Computed values

GW (G₀W₀@PBE) gives CsBeAs in C2/m a computed band gap E$_g$ of 2.46 eV.
LDA gives FeCo2Pt in P4/mmm a computed band gap E$_g$ of 0.00 eV.
In experiments on ZnS (F-43m), the band gap is 3.7 eV (zincblende, 300 K). HSE06 predicts that zinc-blende ZnS in F$\bar{4}$3m has a computed band gap E$_g$ of 3.23 eV.
optB88-vdW gives La$_4$S$_2$TeSeH$_4$ in C2/m (+2.4% biaxial strain parallel to (001)) a computed band gap E$_g$ of 2.02 eV.
LDA gives BeSiBiSb in Cc a computed band gap E$_g$ of 0.33 eV.
HSE06 predicts that ZnSb$_2$ in I4$_1$22 (remark: doubtful) has a computed band gap E$_g$ of 0.24 eV.
When unstrained LaWN3 (R3c) is measured, the band gap is 1.2 eV (powder). HSE06 gives LaWN$_3$ (lanthanum tungsten nitride) in P2$_1$/m (using the YWN$_3$ cell parameters) a computed band gap E$_g$ of 2.15 eV.
MS-PBEl gives HfTiHg in P4/nmm (on the lattice of HfTiAg) a computed band gap E$_g$ of 0.00 eV.
Experiment gives unstrained C (graphite, P63/mmc) a band gap of 0.0 eV (0 K). HISS predicts that graphite (C) in P63/mmc (-1% uniaxial strain along [1-100]) has a computed band gap E$_g$ of 0.00 eV.
HSE06 gives K2TlInBr4 in P2/m a computed band gap E$_g$ of 3.60 eV.
HSE06 predicts that In$_2$Al$_3$As$_4$Sb in R3m has a computed band gap E$_g$ of 1.06 eV.
r2SCAN predicts that Ba$_2$SrCaTe$_4$ in Cmmm has a computed band gap E$_g$ of 2.01 eV.
HSE06 gives Al$_4$P$_3$Sb in Amm2 (uniaxial [100] strain of +2%, laterally clamped) a computed band gap E$_g$ of 1.22 eV.
HSE06 predicts that Hf$_2$RuCu in Fm$\bar{3}$m (uniaxial [110] strain of +1.6%, laterally clamped) has a computed band gap E$_g$ of 0.00 eV.
PBEsol predicts that ZnAlPSe in R3m has a computed band gap E$_g$ of 1.98 eV.
BEEF-vdW gives Ti$_2$SSe$_3$ in Pm (uniaxially strained by -3% along [100]) a computed band gap E$_g$ of 0.00 eV.
LDA (VWN) predicts that Sr$_2$YAuO$_6$ in Fm$\bar{3}$m has a computed band gap E$_g$ of 1.93 eV.
r2SCAN0 gives stannite CZTS (uniaxially strained by -1.5% along [100]) a computed band gap E$_g$ of 2.01 eV.
HSE06 predicts that Y$_3$Rh$_2$Ag in P4/mmm ((001) plane strained biaxially by +1.5%, remaining dimensions unchanged) has a computed band gap E$_g$ of 0.00 eV.
N12-SX predicts that HfPdZn$_4$ in P6/mmm has a computed band gap E$_g$ of 0.00 eV.
GW (G₀W₀@r2SCAN) gives K$_3$LiO$_2$ in Pn$\bar{3}$m a computed band gap E$_g$ of 3.05 eV.
HSE06 predicts that CuAgCdSnSe4 in I-4 has a computed band gap E$_g$ of 0.59 eV.
LDA gives TaNi5 in F-43m a computed band gap E$_g$ of 0.00 eV.
r2SCAN+D3(BJ) gives SrMgAl$_2$ in R3m a computed band gap E$_g$ of 0.00 eV.
LDA gives K$_2$ZrRuO$_6$ in Fm$\bar{3}$m a computed band gap E$_g$ of 0.00 eV.
GW (G₀W₀@PBEsol) gives CsK$_4$H$_5$ in C2/m a computed band gap E$_g$ of 5.00 eV.
PBEsol0+SOC gives Ag$_2$ScInS$_4$ in I$\bar{4}$ ([001]–[100] shear strain: +1.2%) a computed band gap E$_g$ of 3.17 eV.
HSE06 gives SrCa$_5$Ga$_4$As$_8$ in C2 a computed band gap E$_g$ of 1.21 eV.
When unstrained MgSiAs2 (I-42d) is measured, the band gap is 1.83 eV. SCAN predicts that chalcopyrite magnesium silicon arsenide ([001]–[100] shear strain: +3.6%) has a computed band gap E$_g$ of 1.41 eV.
PBEsol predicts that W$_6$GeSi$_2$ in P$\bar{6}$2m has a computed band gap E$_g$ of 0.00 eV.
HSE06 predicts that CdZn$_5$S$_4$Se$_2$ in P3m1 ([11$\bar{2}$0]–[1$\bar{1}$00] shear strain: +1.12%) has a computed band gap E$_g$ of 1.81 eV.
HSE06 gives TaAu in P4/nmm (4 + 4 superlattice) a computed band gap E$_g$ of 0.00 eV.